Q: What does DFT-PBE give for the (1 0 0) surface plane of monoclinic Sr₄CuCoN₄ (C2/m) (18.6 Å thin film)?
A: The electron affinity is 1.2 eV.

Q: What does PW91 give for the (100) surface of KAlF4 (I-4m2) (14.6 Å film)?
A: The electron affinity is 2.7 eV.

Q: What does DFT (LDA) give for a sheet of Hf3ZrSe8 (P-3m1) (2 layers)?
A: The electron affinity is 5.4 eV.

Task: estimate the PBE+D3(BJ) result for the (1 1 0) surface plane of zinc-blende AlAs (4.0 Å thin film).
Answer: electron affinity 3.8 eV
When AlAs (F-43m) is measured, the electron affinity is 3.5 eV (approximate value).

Task: estimate the HSE06@PBE result for the (1 0 0) surface plane of orthorhombic Bi₂Se₃ (Pnma) (17.5 Å thin film).
Answer: electron affinity 4.2 eV

Q: What does HSE06@PBE give for the (101̄0) surface plane of cinnabar HgTe (14.3 Å thin film)?
A: The electron affinity is 4.4 eV.
In experiments on HgTe (F-43m), the electron affinity is 5.5 eV.

Q: What does HSE06@PBE give for the (1 0 0) surface plane of monoclinic GaAlO₃ (17.9 Å thin film)?
A: The electron affinity is 3.6 eV.

Task: estimate the DFT-PBEsol result for a slab cut parallel to the (010) plane of YScInN₃ (thickness: approx. 7 Å, indexing: ordered cell).
Answer: electron affinity 2.8 eV

Task: estimate the DFT-PBEsol result for the (112̄0) surface plane of trigonal In₃P₂As (P3m1) (6.2 Å thin film).
Answer: electron affinity 4.6 eV

Task: estimate the DFT-PBE result for the (0 1 0) surface plane of orthorhombic CaF₂ (Pnma) (3.6 Å thin film).
Answer: electron affinity 1.7 eV

Q: What does DFT-PBEsol give for the (112̄0) surface plane of trigonal Sn₃SeTe₂ (P3̄m1) (4.5 Å thin film)?
A: The electron affinity is 3.6 eV.

Q: What does hybrid DFT (HSE06) give for a 2D sheet of BiSbTe₃?
A: The electron affinity is 4.2 eV.

Task: estimate the DFT-PBEsol result for the (0 1 0) surface plane of demicheleite-(I) (BiSI) (8.4 Å thin film).
Answer: electron affinity 4.1 eV
In the lab, BiSI (Pnma) shows an electron affinity of 4.3 eV (film, nanostructure, UPS ionisation energy minus optical gap).

Task: estimate the DFT-PBEsol result for the (0001) surface plane of β-Ge₃N₄ (7.8 Å thin film).
Answer: electron affinity 5.4 eV

Task: estimate the PBE+D3(BJ) result for a sheet of As2S3 (P-1) (2 layers).
Answer: electron affinity 3.6 eV

Task: estimate the rev-vdW-DF2 result for a 2D sheet of orthorhombic BN (Fmm2) (4-layer-thick film).
Answer: electron affinity 2.2 eV
Measurements on BN (cubic, F-43m) find an electron affinity of -0.3 eV.

Task: estimate the DFT-PBE result for the (1 1 0) surface plane of cubic ZrSiO₄ (F4̄3m) (11.7 Å thin film).
Answer: electron affinity 4.5 eV

Q: What does PBE+D3(BJ) give for a sheet of gamma-InSe (R3m) (2 layers)?
A: The electron affinity is 4.6 eV.
Experiment gives InSe (layered, R3m) an electron affinity of 4.45 eV (few layers).

Task: estimate the DFT (LDA) result for the (0 0 1) surface plane of rutile TiO₂ (P4₂/mnm) (4.4 Å thin film).
Answer: electron affinity 4.4 eV
In experiments on TiO2 (rutile, P42/mnm), the electron affinity is 3.9 eV (approximate).

Task: estimate the hybrid DFT (HSE06) result for the (112̄0) surface plane of rhombohedral BaHfN₂ (R3m) (3.6 Å thin film).
Answer: electron affinity 1.8 eV

Q: What does DFT (LDA) give for a sheet of Pt2SSe3 (Cm) (1 layer) (remark: doubtful)?
A: The electron affinity is 4.8 eV.

Task: estimate the DFT-PBEsol result for the (0 1 0) surface plane of orthorhombic GaAl₂P₃ (Imm2) (5.8 Å thin film).
Answer: electron affinity 5.1 eV

Task: estimate the DFT (LDA) result for a 2D sheet of monoclinic W₂MoS₄Se₂ (Cm) (2-layer-thick film) (remark: doubtful).
Answer: electron affinity 4.7 eV

Q: What does HSEsol give for the (100) surface of HfO2 (Pca21) (10.4 Å film)?
A: The electron affinity is 2.7 eV.
Measurements on HfO2 (phase not stated) find an electron affinity of 2.7 eV.

Q: What does DFT-PBEsol give for the (1 1 0) surface plane of tetragonal In₂PAs (I4̄2d) (8.6 Å thin film)?
A: The electron affinity is 4.1 eV.

Q: What does DFT (LDA) give for the (001) surface of BaCO3 (Pnma) (4.4 Å film)?
A: The electron affinity is 1.1 eV.

Q: What does DFT-PBE give for the (1 1 0) surface plane of tetragonal SiO₂ (I4̄) (6.3 Å thin film)?
A: The electron affinity is 4.7 eV.
Experiment gives SiO2 (amorphous) an electron affinity of 0.9 eV (298 K).

Q: What does DFT-PBEsol give for the (112̄0) surface plane of trigonal B₂NP (P3m1) (7.2 Å thin film)?
A: The electron affinity is 4.0 eV.

Task: estimate the SCAN result for the (1 1 1) surface plane of vacancy-ordered double perovskite Rb₂PdCl₆ (17.1 Å thin film).
Answer: electron affinity 5.4 eV

Q: What does PBE0@PBE give for the (0 1 0) surface plane of orthorhombic Ge₂N₂O (Cmc2₁) (11.6 Å thin film)?
A: The electron affinity is 3.9 eV.

Q: What does DFT-PBE give for the (100) surface of LiSnSb (Cmc21) (6.4 Å film)?
A: The electron affinity is 3.5 eV.

Task: estimate the rev-vdW-DF2 result for a sheet of PbO (Pmn21) (1 layer).
Answer: electron affinity 2.5 eV